We ran PW91 on WSO6 [P4mm] and found that its computed smallest direct gap is 1.368 eV.

We ran HSE06 on antifluorite Rb2Te [Fm-3m] and found that its computed smallest direct gap is 2.804 eV.

We ran PBE0@PBE on In2GaAlO6 [P-6m2] (+3.6% biaxial strain in the (0001) plane, other dimensions held) and found that its computed smallest direct gap is 3.875 eV.

When InAl2As2Sb [Imm2] (-0.8% [010] uniaxial strain) is calculated with LAK, the computed smallest direct gap is 1.208 eV.

When the potassium iodide KI [P63/mmc] (at 2 gigapascals) is calculated with PBE+D3(BJ), the computed smallest direct gap is 4.171 eV. In experiments on KI (B1 (NaCl-type), Fm-3m) at ambient pressure, the band gap is 6.2 eV.

When the sodium potassium aluminum fluoride Na2KAlF6 [Fm-3m] is calculated with GW (G₀W₀@PBE), the computed smallest direct gap is 9.402 eV.

When the cadmium mercury zinc sulfide Cd2HgZnS4 [P3m1] (-3% [11-20] uniaxial strain) is calculated with GW (G₀W₀@PBE), the computed smallest direct gap is 1.164 eV.

We ran PBE+D3 on In2PI [R3m] and found that its computed smallest direct gap is 1.160 eV.

When LiLaW2Se8 [I-4] is calculated with HSE06@PBE, the computed smallest direct gap is 1.180 eV.

When the lutetium gallium aluminum oxide LuGa2AlO6 [Cm] (at 3 gigapascals) is calculated with HSE06@PBE, the computed smallest direct gap is 4.915 eV.

When GeS [R3m] is calculated with PBE, the computed smallest direct gap is 0.505 eV. In the lab, GeS (Pnma) shows a smallest direct gap of 1.6 eV (single crystal, room-temperature absorption).

When the hafnium nitride Hf3N4 [Fd-3m] is calculated with PBE0@PBE, the computed smallest direct gap is 2.804 eV. Experiment gives Hf3N4 (cubic (c-Hf3N4), I-43d) a band gap of 1.8 eV.